{"compound": "trigonal VReBr₆", "space_group": "P-31m", "method": "r²SCAN+U+rVV10", "cell volume per atom [Å3/atom]": 28}
{"compound": "cubic CsSrLaWO₆", "space_group": "F-43m", "method": "r2SCAN", "cell volume per atom [Å3/atom]": 16}
{"compound": "TlS", "space_group": "P63/mmc", "method": "r²SCAN+rVV10", "cell volume per atom [Å3/atom]": 28, "experimental value": "TlS (I4/mcm): volume = 25.76 Å³/atom (diffraction)"}
{"compound": "hexagonal NbO", "space_group": "P-6m2", "method": "PBE", "cell volume per atom [Å3/atom]": 11, "experimental value": "NbO (Pm-3m): volume = 12.44 Å³/atom (diffraction)"}
{"compound": "monoclinic MgBe₅P₄", "space_group": "P2₁/c", "method": "r2SCAN", "cell volume per atom [Å3/atom]": 14}
{"compound": "tetragonal CsFeZnP₂", "space_group": "I-4m2", "method": "r2SCAN", "cell volume per atom [Å3/atom]": 23}
{"compound": "trigonal BaCa₂P₂", "space_group": "P-3m1", "method": "r2SCAN", "cell volume per atom [Å3/atom]": 31}
{"compound": "tetragonal RbHgBi", "space_group": "P4/nmm", "method": "r2SCAN", "cell volume per atom [Å3/atom]": 37}
{"compound": "TiV2O7", "space_group": "C2", "method": "r2SCAN", "cell volume per atom [Å3/atom]": 19}
{"compound": "Fe2Co", "space_group": "Cmmm", "method": "r2SCAN", "cell volume per atom [Å3/atom]": 11}
{"compound": "hexagonal BaCl₂", "space_group": "P-62m", "method": "r²SCAN+rVV10", "cell volume per atom [Å3/atom]": 29, "experimental value": "BaCl2 (Fm-3m): volume = 32.95 Å³/atom (diffraction)"}
{"compound": "cubic ZrTiAgZn", "space_group": "F-43m", "method": "r2SCAN", "cell volume per atom [Å3/atom]": 18}
{"compound": "orthorhombic PtCuB", "space_group": "Fddd", "method": "r2SCAN", "cell volume per atom [Å3/atom]": 13}
{"compound": "monoclinic KBi", "space_group": "P2₁/c", "method": "r2SCAN", "cell volume per atom [Å3/atom]": 41}
{"compound": "ThPt", "space_group": "Pnma", "method": "r2SCAN", "cell volume per atom [Å3/atom]": 25}
{"compound": "K5AlSe4", "space_group": "P-42m", "method": "HSE06", "cell volume per atom [Å3/atom]": 33}
{"compound": "cubic Mg₂PtSi", "space_group": "F-43m", "method": "r2SCAN", "cell volume per atom [Å3/atom]": 16, "experimental value": "Mg2PtSi (P63/mmc): volume = 16.73 Å³/atom (diffraction)"}
{"compound": "monoclinic Rb₃Co₂O₅", "space_group": "C2/m", "method": "r²SCAN+U", "cell volume per atom [Å3/atom]": 19}
{"compound": "monoclinic Ba₂TiO₄", "space_group": "P2₁/m", "method": "PBE", "cell volume per atom [Å3/atom]": 19, "experimental value": "Ba2TiO4 (P21/c): volume = 17.65 Å³/atom (diffraction)"}
{"compound": "tetragonal CsKTl₂Cl₄", "space_group": "I4/mmm", "method": "r2SCAN", "cell volume per atom [Å3/atom]": 30}
{"compound": "rhombohedral CsGeCl₃", "method": "rev-vdW-DF2", "cell volume per atom [Å3/atom]": 31}
{"compound": "monoclinic Cs₃SeS₂", "space_group": "P2/m", "method": "r²SCAN+rVV10", "cell volume per atom [Å3/atom]": 35}
{"compound": "rutile GeO₂", "system": "no spin", "method": "r2SCAN", "cell volume per atom [Å3/atom]": 9, "experimental value": "GeO2 (P42/mnm): volume = 9.26 Å³/atom (diffraction)"}
{"compound": "trigonal KLaAl₂Si₂", "space_group": "P-3m1", "method": "r2SCAN", "cell volume per atom [Å3/atom]": 26}
{"compound": "orthorhombic BaCuGe₂O₆", "space_group": "Ama2", "method": "r2SCAN", "cell volume per atom [Å3/atom]": 16}
{"compound": "Hg2AuTe2I", "space_group": "C2", "method": "r²SCAN+rVV10", "cell volume per atom [Å3/atom]": 40}
{"compound": "K3Be2H7", "space_group": "C2", "method": "PBE", "cell volume per atom [Å3/atom]": 15}
{"compound": "LiFe3O5", "space_group": "Cc", "method": "PBE", "cell volume per atom [Å3/atom]": 13}
{"compound": "rhombohedral Na₂AgSbI₆", "space_group": "R3", "method": "r2SCAN", "cell volume per atom [Å3/atom]": 37}
{"compound": "orthorhombic Tl₅Tm₂Bi₃Te₁₀", "space_group": "Cmcm", "method": "r²SCAN+rVV10", "cell volume per atom [Å3/atom]": 35}
{"compound": "monoclinic Ba₄SnTeS₄", "space_group": "P2₁/m", "method": "r2SCAN", "cell volume per atom [Å3/atom]": 33}
{"compound": "FeThI5Br", "space_group": "P1", "method": "r²SCAN+U", "cell volume per atom [Å3/atom]": 42}